First-principles data

Q: What does r²SCAN give for BaCrF6 (R-3m) (under 12 GPa)?
A: The volume is 12 Å³/atom.
Experimentally, BaCrF6 (R-3m) at ambient pressure has a volume of 13.83 Å³/atom (diffraction).

Q: What does LDA give for Hf2Zr2CN3 (Cmmm) (remark: doubtful: it includes the strain energy of another functional's geometry)?
A: The formation energy is -1.9 eV/atom.

Task: estimate the HSE06 result for Hf3Sb (Pm-3m) (remark: doubtful: it includes the strain energy of another functional's geometry).
Answer: formation energy -0.3 eV/atom

Q: What does optB88-vdW+SOC give for Y3Fe2Mg (P4/mmm) (remark: doubtful)?
A: The net magnetic moment is 0.0 μB/atom.

Task: estimate the GW (G0W0@PBEsol) result for CsKRb2Li4Te4 (I4mm).
Answer: computed band gap 3.5 eV

Q: What does PBEsol give for CsK3Pb4O6 (R3)?
A: The mean electron effective mass is 0.49 m_e.

Q: What does PBEsol+DMFT give for V3B4 (Immm)?
A: The computed band gap is 0.0 eV.

Task: estimate the HSE06 result for Co2TiSi2 (I4/mmm).
Answer: computed band gap 0.0 eV

Q: What does PBEsol give for HfPtSi (F-43m)?
A: The volume is 18 Å³/atom.
Experimentally, HfPtSi (Pnma) has a volume of 15.91 Å³/atom (diffraction).

Q: What does r²SCAN give for Sc4NbV3Si4 (I-42m)?
A: The net magnetic moment is 0.2 μB/atom.

Task: estimate the LDA result for ZrTiAg (I4mm) (-2% [100] uniaxial strain).
Answer: density of states within about 0.2 eV of the Fermi level 0.854 states/eV per atom and mean Fermi velocity 2.941 10⁵ m/s

Q: What does RS-DDH give for H (Pa-3) (remark: doubtful: the pseudopotential, basis or grid may have caused an error)?
A: The computed band gap is 14.8 eV.
Experiment gives H2 (solid, P63/mmc) a band gap of 15.0 eV (solid molecular hydrogen).